Calculated properties

Q: What does HSE06@PBE give for Ba2AlTaO6 (P4/mmm) (in the unit cell of Sr2AlTaO6)?
A: The computed band gap is 2.68 eV.

Q: What does DFT-PBEsol give for Ag2Cu2Al3 (I4mm) (+1% biaxial strain parallel to (001))?
A: The density of states within about 0.2 eV of the Fermi level is 0.237 states/eV per atom, the energy relative to the unstrained cell is 0.674 meV/atom and the mean in-plane stress, positive in tension is 0.669 GPa.

Task: estimate the PET-OMat-S (machine-learned potential) result for Co5Pd3Si2Ge2 (Pmm2).
Answer: volume 12.6 Å³ per atom

Task: estimate the SevenNet-0 (machine-learned potential) result for defect chalcopyrite CdGa2Te4 (uniaxial strain ∥ [001]: +0.75%).
Answer: energy relative to the unstrained cell 0.108 meV/atom and uniaxial stress, positive in tension 0.141 GPa

Task: estimate the optB86b-vdW result for TiCoCuAl (Pmm2).
Answer: density of states within about 0.2 eV of the Fermi level 0.770 states/eV per atom and mean Fermi velocity 3.095 10⁵ m/s

Q: What does DFT-PBEsol give for Na6CdBr8 (Fm-3m) (remark: without LO-TO splitting)?
A: The top optical phonon is 198 cm⁻¹.

Q: What does DFT-PBEsol give for WReS4 (P-6m2) (at 4.5 GPa)?
A: The net moment is 0.00 μB per atom.

Q: What does DFT-PBE give for Ba2ZrTiO6 (Fm-3m) (remark: doubtful: it includes the strain energy of another functional's geometry)?
A: The energy relative to the P4/mmm structure is -14.32 meV/atom.

Task: estimate the revPBE result for KBiTi2O6 (P4/mmm).
Answer: computed smallest direct gap 2.063 eV
Experiment gives K0.5Bi0.5TiO3 (alloy, P4mm) an optical gap of 3.01 eV (ceramic, direct-gap Tauc plot, UV-visible Tauc plot).

Q: What does vdW-DF-C09 give for Sn2SSe (Pmn21) (+1% uniaxial strain along [001], other dimensions held)?
A: The mean electron mass is 0.18 electron masses.

Q: What does DFT-PBEsol give for RbLiS (P6_3/mmc)?
A: The density is 2.805 g/cm³, the mean distance to the nearest neighbour is 2.763 Å, the lattice constant a is 4.226 Å, the lattice constant c is 9.525 Å and the mean distance from the Rb site to its 12 nearest neighbours is 3.409 Å.

Task: estimate the PBE+U result for In6MnSi2O9 (Fm-3m).
Answer: volume 14.7 Å³ per atom

Task: estimate the HSE06@PBE result for MgCdHg2S4 (Pmm2).
Answer: computed smallest direct gap 1.610 eV

Task: estimate the DFT (r2SCAN) result for HfNb3O8 (Pmmm).
Answer: density of states within about 0.4 eV of the Fermi level 0.414 states/eV per atom

Q: What does DFT-PBEsol give for LaBiIn2O6 (P-3m1)?
A: The mean electron mass is 0.58 electron masses.

Task: estimate the DFT-PBE result for Sn3Ge3Si4 (Imm2) (+2.4% biaxial strain in the (100) plane).
Answer: lattice constant a 4.114 Å, lattice constant b 4.275 Å, lattice constant c 30.30 Å, density 4.277 g/cm³, mean distance to the nearest neighbour 2.538 Å and shortest distance from Sn to its first shell of neighbours 2.619 Å

Task: estimate the PET-OMat-S (machine-learned potential) result for HfSnO4 (P2_1/m) (+1% biaxial strain parallel to (010)).
Answer: volume 12.1 Å³ per atom

Task: estimate the rigid-ion Morse (force field) result for ZrGeO4 (Cmmm).
Answer: volume 11.1 Å³ per atom
As measured, ZrGeO4 (I41/a) has a volume of 10.41 Å³/atom (diffraction).

Q: What does MACE-MPA-0 (machine-learned potential) give for Eu2GaAl3 (R-3m) (-0.75% biaxial strain in the (0001) plane)?
A: The energy relative to the unstrained cell is 1.021 meV/atom and the mean in-plane stress, positive in tension is -1.018 GPa.

Q: What does DFT-PBE give for FeRhNi2 (Pmm2) (in the unit cell of FeCoNi2)?
A: The mean distance to the nearest neighbour is 2.464 Å and the mean distance from the Rh site to its 12 nearest neighbours is 2.533 Å.

Task: estimate the DFT-PBEsol result for BaMg2P2 (P-3m1).
Answer: hole mass (harmonic mean over directions) 0.337 m_e

Q: What does DFT (LDA) give for ordered K0.5Na0.5H (P4/mmm)?
A: The computed smallest direct gap is 2.376 eV.

Q: What does DFT-PBE give for Li3PS2Se2 (P-42_1m) (Cmm2 configuration, 29% heteroatomic pairs) (remark: doubtful: the cells may differ in a second way, such as a distortion that only some of them made, so their differences needn't come from the stated change)?
A: The energy of formation is -0.85 eV per atom.

Q: What does SevenNet-l3i5 (machine-learned potential) give for SiPb (F-43m)?
A: The energy of formation is 0.53 eV per atom.

Q: What does DFT (LDA) give for Nb5MoN6 (P-6m2) (-1% biaxial strain parallel to (0001))?
A: The strain normal to the (0001) plane is 0.602 %.

Q: What does mBJ give for HfO2 (P4_2/nmc)?
A: The mean electron mass is 0.97 electron masses.

Q: What does hybrid DFT (HSE06) give for a two-dimensional crystal of InS (uniaxial strain ε_yy = +0.8%, y in-plane and ⊥ shortest lattice vector)?
A: The computed band gap is 2.53 eV.

Task: estimate the SevenNet-l3i5 (machine-learned potential) result for PbZrO3 (Amm2).
Answer: energy of formation -2.43 eV per atom

Task: estimate the HSE06@PBE result for InLiH2F2 (R3m) (at 2 GPa).
Answer: computed smallest direct gap 4.136 eV

Task: estimate the DFT-PBE result for InAlAsSb (R3m) (-1% uniaxial strain along [0001]).
Answer: energy relative to the unstrained cell 0.776 meV/atom and uniaxial stress, positive in tension -0.836 GPa

Task: estimate the DFT (LDA) result for La3Tl (Pm-3m) (-2.4% biaxial strain in the (001) plane).
Answer: density of states within about 0.2 eV of the Fermi level 1.366 states/eV per atom and mean Fermi velocity 2.693 10⁵ m/s

Q: What does vdW-DF-cx give for NbWSe4 (P-6m2) (remark: doubtful: it includes the strain energy of another functional's geometry)?
A: The energy of formation is -0.73 eV per atom.